Calculated properties

1. Y7N6F2 (R-3m, no. 166): r2SCAN+rVV10 volume 14.3 Å³/atom
2. TlTaO3 (Pm-3m, no. 221): GGA-PBEsol volume 13.1 Å³/atom
3. TbB2C2 (P4/mbm): r²SCAN volume 10.2 Å³/atom; vs experiment: volume 10.29 Å³/atom (diffraction)
4. Er6Ge2SiS14 (P3): r²SCAN volume 20.8 Å³/atom
5. CuTaO3 (Pnma): r2SCANh volume 11.1 Å³/atom
6. Li2ZnFe2(AsO3)2(OH)2 (C2/m): r2SCAN+U volume 12.1 Å³/atom
7. Cu12Si (Im-3, no. 204): r²SCAN volume 11.8 Å³/atom
8. CaCu6O8 (Fm-3m, no. 225): r²SCAN volume 12.8 Å³/atom
9. potassium zinc pyrophosphate (K2ZnP2O7) (P42/mnm, no. 136): r²SCAN volume 14.6 Å³/atom; vs experiment: volume 14.56 Å³/atom (diffraction)
10. Ta (P2/m), no spin: r²SCAN volume 18.2 Å³/atom; vs experiment: Ta (P-421m): volume 18.44 Å³/atom (295 K, diffraction)
11. W42Tc6Si11 (P4mm, no. 99): r²SCAN volume 15.2 Å³/atom
12. potassium nitrate (KNO3) (R-3m, no. 166): r2SCAN+rVV10 volume 15.0 Å³/atom; vs experiment: KNO3 (R3m): volume 15.92 Å³/atom (diffraction)
13. ZrCu2Si2 (I4/mmm): r²SCAN volume 14.2 Å³/atom
14. CrTi23O48 (Pmmm, no. 47): r2SCAN+U volume 10.4 Å³/atom
15. BaTa7Ru4 (P4/nmm, no. 129): r²SCAN volume 20.2 Å³/atom
16. Li2MgCl4 (Fd-3m, no. 227): r2SCAN+rVV10 volume 20.1 Å³/atom
17. orthorhombic perovskite terbium cobaltite: r2SCAN+U volume 10.3 Å³/atom; vs experiment: volume 10.42 Å³/atom (diffraction)
18. Li2MgSiTe3Se (Pc, no. 7): r²SCAN volume 29.0 Å³/atom
19. Ti2MoTe2S4 (P63/mmc, no. 194): r2SCAN+rVV10 volume 21.3 Å³/atom
20. YHfPd6 (P63/mmc, no. 194): r²SCAN volume 16.4 Å³/atom
21. La3Ni2Cu9 (Immm, no. 71): r²SCAN volume 16.5 Å³/atom
22. Tl2Si3O7 (P-421m, no. 113): r²SCAN volume 14.9 Å³/atom
23. NaZn2AlO4 (Pmn21): r²SCAN volume 11.9 Å³/atom
24. Ca2GdTaO6 (P21/c, no. 14): r²SCAN volume 13.3 Å³/atom
25. Ta2PtS6 (P-3m1, no. 164): r²SCAN volume 20.8 Å³/atom
26. Cu5Al (P-62m, no. 189): r²SCAN volume 11.8 Å³/atom
27. MgAuGa2 (P63mc, no. 186), non-spin-polarized: r²SCAN volume 18.5 Å³/atom
28. PtMoN2 (P-6m2, no. 187): r²SCAN volume 11.6 Å³/atom
29. Ag7V8O24 (C2, no. 5): r²SCAN volume 14.7 Å³/atom
30. MgBeS2 (I-42d, no. 122): r²SCAN volume 18.1 Å³/atom
31. Tl3Cu6Mg16Al7Se32 (P-42m): r²SCAN volume 25.3 Å³/atom
32. GaSBr (Pca21, no. 29): HSE06+D3 volume 25.4 Å³/atom